Calculated properties

| Compound | Space group | System | experiment | Functional | Remark | Result |
|---|---|---|---|---|---|---|
| rhombohedral Ti$_4$GeB$_4$N | #166 | - | - | DFT-r2SCAN | - | resistivity at 300 K of a square wire 8 nm wide in r2SCAN 42.0 μΩ cm |
| TaCuLi2Te4 | P-42m, #111 | temperature: 300 | - | DFT-r2SCAN | - | lattice thermal conductivity in its best direction at 300 K by the Boltzmann equation in r2SCAN 5.11 W/(m K); mean lattice thermal conductivity with one isotope of each element at 300 K by the Boltzmann equation in r2SCAN 3.08 W/(m K); share of the heat-carrying phonons' scattering that is by four-phonon collisions in r2SCAN at 300 K 32 %; free path beyond which half of the heat is carried at 300 K by the Boltzmann equation in r2SCAN 91.1 nm; lattice thermal conductivity along a at 300 K by the Boltzmann equation in r2SCAN 2.00 W/(m K); lattice thermal conductivity along b at 300 K by the Boltzmann equation in r2SCAN 2.00 W/(m K) |
| monoclinic SnSbSe$_3$ | #11 | - | - | r2SCAN+rVV10 | - | shear modulus 9 GPa; Young's modulus 26 GPa |
| monoclinic Cu$_5$Cs$_3$O$_4$ | #12 | - | Cu5Cs3O4 (P21/c): volume = 23.04 Å³/atom (diffraction) | DFT-r2SCAN | - | volume 22 Å³ per atom |
| tetragonal OsNiZr$_2$Sb$_2$ | #115 | - | - | DFT-r2SCAN | - | bulk modulus 146 GPa |
| orthorhombic CuAsS$_2$ | #62 | - | - | DFT-r2SCAN | - | volume 20 Å³ per atom |
| monoclinic GaMgAgSe$_3$ | #8 | - | - | HSEsol | - | electronic permittivity 6.00; lowest optical vibration at Γ 38 cm⁻¹; highest vibration at Γ, with the longitudinal shift 333 cm⁻¹ |
| MnAl3Sb3Se | R3m | - | - | DFT-HSE06 | - | formation energy -0.5 eV per atom |
| BaCu14O8 | F222 | - | - | r2SCAN+U | - | volume 14 Å³ per atom |
| orthorhombic ordered Cs$_{1.5}$Na$_{0.5}$HfO$_3$ | #46 | - | - | DFT-r2SCAN | - | density 5.81 g/cm³; energy above competing phases 82 meV/atom; cohesive energy 5.39 eV/atom |
| monoclinic Cu(CO)(HF)(BF$_4$) | #11 | - | - | r2SCAN+U+rVV10 | - | volume 12 Å³ per atom |
| triclinic Ta$_2$CrZn$_2$O$_8$ | #2 | - | - | Boltzmann equation in r2SCAN+U | without scattering by spins | ratio of the lattice thermal conductivity in r2SCAN+U at 300 K in the best direction to that in the worst 1.9; lattice thermal conductivity in r2SCAN+U at 300 K in the worst direction 2.56 W/(m K); mean lattice thermal conductivity at 300 K by the Boltzmann equation in r2SCAN+U 3.69 W/(m K) |
| NaGaTe3 | Pnma | temperature: 600, bands: hse06, carriers: electrons, doping: 19 | - | strained cells' stresses (r2SCAN+rVV10) | - | longitudinal modulus, as AMSET was given it 39 GPa |
| rhombohedral Hf$_3$O(0001) | #167 | - | - | DFT-r2SCAN | - | work function 4.3 eV |
| Y3P2Te | P-3m1 | - | - | r2SCAN+rVV10 | - | volume 25 Å³ per atom |
| tetragonal AlLiS$_2$ | #122 | - | - | DFT-r2SCAN | - | formation energy -1.5 eV per atom |
| rhombohedral NbTiCaTlO$_6$ | #146 | - | - | DFT-r2SCAN | - | formation energy -2.8 eV per atom |
| triclinic Zr$_6$BeCl$_{12}$ | #2 | - | - | DFT-r2SCAN | - | net magnetic moment 0.0 μB per atom |
| tetragonal Rb$_2$OHI | #99 | - | - | r2SCAN+rVV10 | - | volume 31 Å³ per atom |
| rhombohedral Sn$_3$Li$_3$S$_8$ | #166 | - | - | r2SCAN+rVV10 | - | spin polarisation of the current, negative for the minority spin -99 %; root-mean-square Fermi velocity 1.87 10⁵ m/s; lowest plasma frequency of any direction 0.77 eV; resistivity times mean free path 94.6 10⁻¹⁶ Ω m²; resistivity times mean free path, along the best axis 56.5 10⁻¹⁶ Ω m²; resistivity times mean free path, along the worst axis 142.7 10⁻¹⁶ Ω m² |
| rock-salt InSb | #225 | - | - | Boltzmann equation in r2SCAN+rVV10 | - | mean width of the phonons, as a share of their frequency, in r2SCAN with dispersion forces at 300 K 4.8 % |
| GeSiAs2 | R3m | - | - | r2SCAN+rVV10 | - | density 4.42 g/cm³; energy above competing phases 25 meV/atom; cohesive energy 3.81 eV/atom |
| monoclinic Al$_4$Mg$_2$Ca$_3$Si$_4$P$_2$ | #12 | gap: HSE06 | - | Meep, on r2SCAN with the gap of HSE06 | - | mask's difference in best focus between two pitches 13.6 nm; contrast of the mask's dense lines 92.0 % |
| tetragonal Zn$_6$Ge$_5$SiAs$_{12}$ | #82 | wavelength: 630, thickness: 500, diameter: 5, bias: 0, gap: HSE06, bands: semilocal | - | HSE06, with r2SCAN's spin-orbit correction | - | calculated band gap in the photodiode 1.12 eV |